First-principles data

Zr2CuSi in P42/nmc | r2SCAN meta-GGA | average volume per atom 17.9 Å³/atom
wurtzite InP in No. 186 | r2SCAN+rVV10 | average volume per atom 25.5 Å³/atom; vs experiment: InP (F-43m): volume 25.03 Å³/atom (diffraction)
Bi3S5 in C2/m | r2SCAN+rVV10 | average volume per atom 25.8 Å³/atom
Mn2Ni3Si3 in No. 63 | r2SCAN meta-GGA | average volume per atom 11.6 Å³/atom
YHf3N3 in No. 191 | r2SCAN meta-GGA | average volume per atom 16.6 Å³/atom
U3N5 in No. 12 | r2SCAN meta-GGA | average volume per atom 14.2 Å³/atom
Fe2Pd3Pt3 in No. 166 | r2SCAN meta-GGA | average volume per atom 14.5 Å³/atom
HfNb2O5 in No. 2 | r2SCAN meta-GGA | average volume per atom 13.9 Å³/atom
RuSiO5 in No. 1 | r2SCAN+rVV10 | average volume per atom 12.4 Å³/atom
CuNiF8 in P2/c | r2SCAN meta-GGA | average volume per atom 11.1 Å³/atom
Zr2SnS6 in C2/m | r2SCAN+rVV10 | average volume per atom 22.6 Å³/atom
MgPdTe in No. 216 | r2SCAN meta-GGA | average volume per atom 21.4 Å³/atom
Nb8Si in P4bm | r2SCAN meta-GGA | average volume per atom 17.6 Å³/atom
CsIO3 in P21/m | r2SCANh | average volume per atom 23.6 Å³/atom; vs experiment: CsIO3 (R3m): volume 20.37 Å³/atom (296 K, diffraction)
BaMgO2 in No. 15, spin-paired calculation | r2SCAN meta-GGA | average volume per atom 16.6 Å³/atom
YScHfSe5 in No. 12 | r2SCAN+rVV10 | average volume per atom 26.4 Å³/atom